Computed values

Formula  Space group  experiment  Theory  V/N [Å3/atom]
Ru2TaSb  I4/mmm  -  r²SCAN  16.0
intermetallic Fe$_{2}$Co$_{2}$RhIr$_{3}$  R3m, #160  -  r²SCAN  13.3
Rb6CdO4  P63mc  -  r2SCAN+rVV10  21.9
intermetallic Gd$_{2}$Pd$_{5}$Pt  P4/mmm, #123  -  r²SCAN  17.4
intermetallic ScRe$_{2}$  Fd$\bar{3}$m, #227  ScRe2 (P63/mmc): volume 17.23 Å³/atom (diffraction)  r²SCAN  17.2
sodium lithium zinc oxide NaLiZnO$_{2}$  P3m1, #156  -  r²SCAN  10.7
silver technetium chloride AgTcCl$_{6}$  C2, #5  -  r2SCAN+rVV10  22.4
Tl$_{4}$BiO$_{2}$F$_{3}$  P4/nmm, #129  -  r2SCAN+rVV10  20.8
cesium nickel oxide Cs$_{6}$Ni$_{2}$O$_{7}$  P$\bar{1}$, #2  -  r2SCAN+rVV10  22.2
manganese gallium aluminum telluride MnGaAlTe$_{4}$  I$\bar{4}$, #82  -  r²SCAN  31.8
Pd2GeS4  P4/nmm  -  r2SCAN+rVV10  21.9
Sr2ZnBi2  Pmmn  -  r2SCAN+rVV10  33.2